DFT results

* FeWCl7 [P1]: vdW-DF2 calculated bandgap 0.0 eV
* trigonal Al3In3Sb4As2 [P3m1]: DFT (PBEsol) single-crystal elastic constant C44 22.38 GPa, Hill-averaged Poisson ratio 0.291, Vickers hardness H_V from an empirical formula 3.754 GPa, polycrystalline longitudinal sound velocity 4.125 km/s, polycrystalline shear wave velocity 2.239 km/s, θ_D from the mean sound velocity 240.3 K
* orthorhombic ScLiAlSn [Pmmm], on the lattice of ScAgAlSn: hybrid DFT (HSE06) incompressibility 59 GPa
* orthorhombic SrCaZnP2 [Cmc21], -2% biaxial strain in the (001) plane: PET-OMat-S+D3(BJ) (machine-learned potential) mean atomic volume 22 Å³/atom
* LuAlH6 [R-3m], at 8 GPa: DFT (PBEsol) mean atomic volume 7 Å³/atom
* PbSnZnSe3 [I4mm], at 1 GPa: DFT (r2SCAN) (remark: doubtful: the average over energy may be far from the value at the Fermi level itself, and can even change the other way) average DOS within approximately ±0.2 eV of the Fermi level 0.093 states/eV per atom
* trigonal Pt2Ni3Pb4 [P3m1], at 6 GPa: hybrid DFT (HSE06) mean atomic volume 18 Å³/atom
* GaBSbAs [Pmm2]: DFT (r2SCAN) mean atomic volume 21 Å³/atom
* trigonal SrGaSiH [P3m1], -2.4% biaxial strain in the (10-10) plane: hybrid DFT (HSE06) mean atomic volume 18 Å³/atom [observed: unstrained SrGaSiH (P3m1): volume = 19.00 Å³/atom (diffraction)]
* cubic SiO2 [Fd-3m], +3% uniaxial strain along [111]: DFT (r2SCAN) unit-cell parameter a 7.439 Å, density 1.940 g/cm3, mean NN distance 1.609 Å, d_min(O–first shell) 1.606 Å, first-shell O bond distance (max.) 1.625 Å, average strain perpendicular to the loading direction -0.783 % [observed: unstrained SiO2 (cristobalite, Fd-3m): a = 7.18 Å (single crystal, cubic); unstrained SiO2 (β-cristobalite, Fd-3m): density = 2.2 g/cm³]
* paraelectric BaAl2O4, -2.4% biaxial strain in the (0001) plane: DFT (r2SCAN) average electron effective mass 0.46 m₀
* monoclinic SbAsTe3 [C2/m]: HSE06+D3(BJ) (remark: doubtful: the gap is so narrow that the bands may be crossed or inverted) calculated bandgap 0.1 eV
* trigonal Rb2KNb3O9 [P3m1], at 12 GPa: hybrid DFT (HSE06) volumetric strain -8.215 %
* tetragonal CaAg6Sn2 [P4/mmm]: WC average DOS within approximately ±0.2 eV of the Fermi level 0.301 states/eV per atom
* tetragonal Au4Sn3Sb [I4/mmm]: SCAN average DOS within approximately ±0.2 eV of the Fermi level 0.416 states/eV per atom
* orthorhombic RuCrSb2 [Pmc21], spins up-up-down-down: AM05 calculated bandgap 0.0 eV
* rhombohedral Pd3In2Sn3 [R-3m]: DFT (r2SCAN) unit-cell parameter a 6.668 Å, c 12.81 Å, density 9.137 g/cm3, mean NN distance 2.875 Å, d_min(In–first shell) 2.875 Å, first-shell In bond distance (max.) 2.875 Å
* tetragonal BaSrTi2Sn4O12 [I4mm], -1% biaxial strain in the (001) plane: GW (G₀W₀@HSE06) calculated smallest direct gap 3.700 eV
* monoclinic FeNb2S6 [Cm]: MS0 calculated smallest direct gap 1.299 eV
* tetragonal BaRuPF [P4/nmm], +2% uniaxial strain along [100], other dimensions held: PET-MAD-S 1.6 (machine-learned potential) E_strained − E_unstrained 3.431 meV/atom, uniaxial stress (tension positive) 2.808 GPa
* rhombohedral FeZnZr2O6 [R3]: PET-OMat-S (machine-learned potential) single-crystal elastic constant C44 17.52 GPa, Hill-averaged Poisson ratio 0.422, polycrystalline longitudinal sound velocity 5.742 km/s, polycrystalline shear wave velocity 2.106 km/s, θ_D from the mean sound velocity 309.6 K
* In2Al2PSb3 [P-4m2]: N12 average electron effective mass 0.06 m₀
* hexagonal ScAs [P63/mmc]: DFT (r2SCAN) single-crystal elastic constant C33 204.9 GPa, single-crystal elastic constant C44 71.30 GPa, Hill-averaged Poisson ratio 0.224, polycrystalline longitudinal sound velocity 6.061 km/s, polycrystalline shear wave velocity 3.616 km/s, θ_D from the mean sound velocity 430.5 K
* HfS [P63/mmc]: DFT (PBEsol) mean atomic volume 16 Å³/atom